crystal & space group & system & theory & remark & result & lab value \\
\hline
RbTlCdSe2 & C2/m & As substituting for Se (3-fold site), 1 in 12 & GGA-PBEsol & - & net magnetic moment of the simulation cell (spin only) 0.993 μ_B; maximum local spin moment 0.272 μ_B & - \\
Mn2Pd3Ag5Au & Cm & - & PET-OMat-S (machine-learned potential) & - & B$_0$ 111 GPa & - \\
Sb$_6$Se$_2$Te$_7$ & Cm & 2D form, 2 layers & mTASK & doubtful & electron affinity χ 3.58 eV & - \\
Cd8S4SeTe3 & Pm & As substituting for S (site 2 of 4), 1 in 8 & r2SCAN+D4 & - & energy of substitution 2.10 eV & - \\
Tl$_2$CO$_3$ (thallium(I) carbonate) & C2/m & (001) facet, 12.8 Å film & HSE & - & calculated smallest direct gap 4.326 eV & - \\
CdHg$_2$Zn$_2$Se$_5$ & Imm2 & (100) facet, 8.3 Å film & SG4 & - & valence band maximum below the vacuum level 5.25 eV & - \\
tetragonal yttrium dicarbide & I4/mmm & oxygen atom occupying a carbon lattice site (OC), 1 in 16 & SCAN+rVV10 & - & electronic density of states near the Fermi level (within about 0.4 eV) 0.249 states/eV per atom & - \\
orthorhombic germanium monosulfide & Pnma & - & sX-LDA & - & calculated maximum gap around the Fermi energy 1.339 eV; calculated E$_{gap}$ (HOMO-LUMO) 1.339 eV & band gap = 1.59 eV (single crystal, room-temperature absorption) \\